Task: estimate the DFT-PBEsol result for orthorhombic FeNi₅ (Cmmm) (+3% uniaxial strain along [001]).
Answer: unit cell dimension a 3.443 Å, length of lattice vector b 10.28 Å, c-axis lattice parameter 3.594 Å, mass density 9.117 g/cc, mean distance to the closest neighbouring atom 2.420 Å and min. Fe–1NN distance 2.415 Å

Task: estimate the r2SCAN+D3(BJ) result for ZrSSe (Pmn21).
Answer: mean atomic volume 24.6 Å^3/atom

Q: What does DFT-r2SCAN give for rhombohedral Cd₂HgZn₂Se₅ (R3m) (on the lattice of Mg2HgZn2Se5)?
A: The mean distance to the closest neighbouring atom is 2.515 Å and the average distance from the Cd site to its 4 nearest neighbors is 2.594 Å.

Q: What does DFT-HSE06 give for ZnZrO3 (I4/mcm)?
A: The mean atomic volume is 12.4 Å^3/atom.

Q: What does PET-OMAD-S (machine-learned potential) give for filled skutterudite LaRu₄Sb₁₂ (+1.5% uniaxial strain along [001])?
A: The E_strained − E_unstrained is 2.491 meV/atom and the uniaxial stress (+ tensile, − compressive) is 2.211 GPa.

Q: What does DFT-r2SCAN give for rhombohedral Mg₂LaTaO₆ (R-3)?
A: The G_H is 82.18 GPa, the Young's modulus (Voigt–Reuss–Hill average) is 210.8 GPa, the elastic stiffness constant C11 is 284.4 GPa, the elastic stiffness constant C12 is 115.2 GPa and the elastic stiffness constant C13 is 94.10 GPa.

Task: estimate the DFT (LDA) result for pyrite-type PbO₂ (+3% uniaxial strain along [111]).
Answer: mean atomic volume 12.8 Å^3/atom
Measurements on unstrained PbO2 (P42/mnm) find a volume of 13.88 Å³/atom (diffraction).

Task: estimate the HSE06+D3 result for orthorhombic SeOH₂ (Pca2₁).
Answer: computed band gap 3.20 eV

Task: estimate the PBE0 result for InGaB4As6 (Cm) (-3% uniaxial strain along [001]).
Answer: computed minimum direct band gap 1.677 eV

Q: What does DFT (LDA) give for Mo7Ni (Im-3m) (on the lattice of Ta7Ni)?
A: The computed band gap is 0.00 eV.

Task: estimate the TPSS result for orthorhombic MgCd₂Hg₂Te₅ (Imm2) (remark: doubtful: it includes the strain energy of another functional's geometry).
Answer: ΔE_f -0.39 eV/atom

Q: What does B3PW91 give for cristobalite-type GeO₂ (P4₁2₁2) (-2.4% uniaxial strain along [110], other dimensions held)?
A: The computed band gap is 5.57 eV.
Measurements on unstrained GeO2 (rutile, P42/mnm) find a band gap of 4.68 eV (10 K, optical absorption).

Task: estimate the rVV10 result for rhombohedral Si₆H₁₂N₃OP (R3m).
Answer: electron band mass 0.72 m₀

Task: estimate the DFT-r2SCAN result for MoMnIrGe (F-43m) (+2% uniaxial strain along [001], other dimensions held) (remark: doubtful).
Answer: D(E) averaged from about 0.2 eV below to about 0.2 eV above E_F 0.329 states/eV per atom, avg. Fermi velocity v_F 3.006 10⁵ m/s, spin polarisation of the electronic states near the Fermi level 81.38 %, maximum site-projected spin moment 3.337 μB, element-resolved orbital moment for the most magnetic element 0.048 μB and E_strained − E_unstrained 5.310 meV/atom

Q: What does r2SCANh give for monoclinic CuNCO (Cm) (+3.6% uniaxial strain along [010], other dimensions held)?
A: The computed minimum direct band gap is 3.765 eV.

Q: What does DFT-PBEsol give for hexagonal MnNi₆Zn (P-6m2) (-3.6% uniaxial strain along [1-100])?
A: The net spin moment is 0.69 μ_B/atom.

Q: What does rVV10 give for C8H6I4 (P-1)?
A: The mean atomic volume is 16.5 Å^3/atom.

Task: estimate the DFT-PBEsol result for tetragonal YInOTe₂ (P4/nmm).
Answer: D(E) averaged from about 0.2 eV below to about 0.2 eV above E_F 0.387 states/eV per atom

Task: estimate the BEEF-vdW result for cubic Pd₃Sn (Fm-3m) (on the lattice of Cu3Sn).
Answer: D(E) averaged from about 0.2 eV below to about 0.2 eV above E_F 0.388 states/eV per atom and avg. Fermi velocity v_F 8.884 10⁵ m/s

Q: What does DFT-r2SCAN give for Pb2AlNbO6 (Fm-3m)?
A: The ΔE_f is -2.41 eV/atom.

Q: What does DFT-PBEsol give for tetragonal TiFe₃Al₂ (P4/mmm) (-3.6% biaxial strain in the (001) plane)?
A: The D(E) averaged from about 0.2 eV below to about 0.2 eV above E_F is 0.937 states/eV per atom, the spin polarisation of the electronic states near the Fermi level is -50.50 %, the maximum site-projected spin moment is 0.926 μB, the magnetocrystalline anisotropy energy (positive for an easy axis) is -0.001 meV/atom, the K_u is -0.008 MJ/m³ and the element-resolved orbital moment for the most magnetic element is 0.024 μB.

Q: What does PBEsol+DMFT give for tetragonal WRu₂Ni (P4/mmm)?
A: The highest long-lived on-site d-electron moment in the paramagnetic (PM) phase is 0.104 μB.

Task: estimate the DFT-HSE06 result for La2FeTe (R-3m).
Answer: mean atomic volume 32.3 Å^3/atom

Task: estimate the r2SCAN+rVV10 result for Nb2SnReSe8 (Cm) (+2.25% uniaxial strain along [010]).
Answer: unit cell dimension a 12.96 Å, length of lattice vector b 3.521 Å, c-axis lattice parameter 12.24 Å, mass density 6.768 g/cc, mean distance to the closest neighbouring atom 2.580 Å and min. Se–1NN distance 2.498 Å

Task: estimate the MACE-MPA-0 (machine-learned potential) result for rhombohedral In₃GaAl₃P₇ (R3m) (-2% biaxial strain in the (0001) plane).
Answer: mean atomic volume 22.5 Å^3/atom

Task: estimate the PBEsol+SOC result for monoclinic TaNb₃As₂P₂ (Cm) (+2.25% biaxial strain in the (001) plane).
Answer: computed band gap 0.00 eV

Q: What does PET-OMAD-S (machine-learned potential) give for Rh3Pd5 (I-4m2)?
A: The minimum optical phonon frequency ω_min at the Γ point (imaginary modes negative) is 109.5 1/cm.

Task: estimate the MVS result for GaBr2I (P63/mmc).
Answer: computed band gap 1.82 eV

Task: estimate the rVV10 result for trigonal CdTiN₂ (P3m1).
Answer: electron band mass 0.27 m₀

Task: estimate the DFT-HSE06 result for Mg2NaAlTe4 (I-42m).
Answer: ΔE_f -0.91 eV/atom

Task: estimate the r2SCAN+rVV10 result for monoclinic SnSe (P2₁/m) (-3% uniaxial strain along [100]).
Answer: electron band mass 0.19 m₀

Q: What does DFT-HSE06 give for monoclinic Pb₅SnS₅Se (Pm) (+2% uniaxial strain along [100], other dimensions held)?
A: The computed band gap is 1.02 eV.